{"formula": "RaPbSe2", "sg": "#166", "xc": "DFT-PBEsol", "bulk modulus [GPa]": 45}
{"formula": "Mg2HgZn5Se8", "sg": "#156", "xc": "DFT-HSE06", "volume [Å³ per atom]": 24.7}
{"formula": "Na2ThPbSeS3", "sg": "#6", "xc": "r2SCANh+SOC", "calculated smallest direct gap [eV]": 2.712}
{"formula": "K4H3F", "sg": "#139", "case": "under 3 GPa pressure", "xc": "DFT-r2SCAN", "remark": "without LO-TO splitting", "highest zone-center phonon [cm⁻¹]": 748}
{"formula": "SiGe4C", "sg": "#156", "xc": "DFT-PBEsol", "formation energy [eV per atom]": 0.41}
{"formula": "B2BrI5", "sg": "#6", "case": "under 4 GPa pressure", "xc": "B1WC", "calculated smallest direct gap [eV]": 3.195}
{"formula": "Pb2CdS2Se", "sg": "#164", "xc": "PET-OMAD-S (machine-learned potential)", "bulk modulus [GPa]": 59}
{"formula": "ZnTe", "sg": "#87", "xc": "DFT-HSE06", "calculated band gap [eV]": 2.03, "lab value": "ZnTe (zinc blende, F-43m): band gap 2.25 eV"}
{"formula": "PbGeSTe", "sg": "Cm", "xc": "DFT-PBEsol", "mean distance from the Pb site to its 6 nearest neighbours [Å]": 3.075}
{"formula": "MgBe2As2", "sg": "#164", "xc": "DFT-HSE06", "calculated band gap [eV]": 0.97}
{"formula": "Sr4GeTeI2", "sg": "#10", "case": "uniaxially strained by -3% along [100]", "xc": "DFT-r2SCAN", "calculated smallest direct gap [eV]": 0.423}
{"formula": "BaGeF", "sg": "R-3m", "xc": "DFT-r2SCAN", "lattice constant a [Å]": 4.280, "lattice constant c [Å]": 27.21, "density [g/cm³]": 5.285, "mean distance to the nearest neighbour [Å]": 2.658}
{"formula": "AlN", "sg": "#136", "xc": "DFT-r2SCAN", "remark": "without LO-TO splitting", "highest zone-center phonon [cm⁻¹]": 835, "lab value": "AlN (F-43m): highest zone-centre phonon 646 cm⁻¹ (film, infrared spectroscopic ellipsometry)"}
{"formula": "ZrRuCoAl", "sg": "#216", "xc": "HISS", "volume [Å³ per atom]": 14.3}
{"formula": "Cd2Hg3Te5", "sg": "R3m", "xc": "r2SCAN+SOC", "volume [Å³ per atom]": 35.2}
{"formula": "GaVO4", "sg": "#216", "xc": "r2SCANh+SOC", "calculated band gap [eV]": 4.85}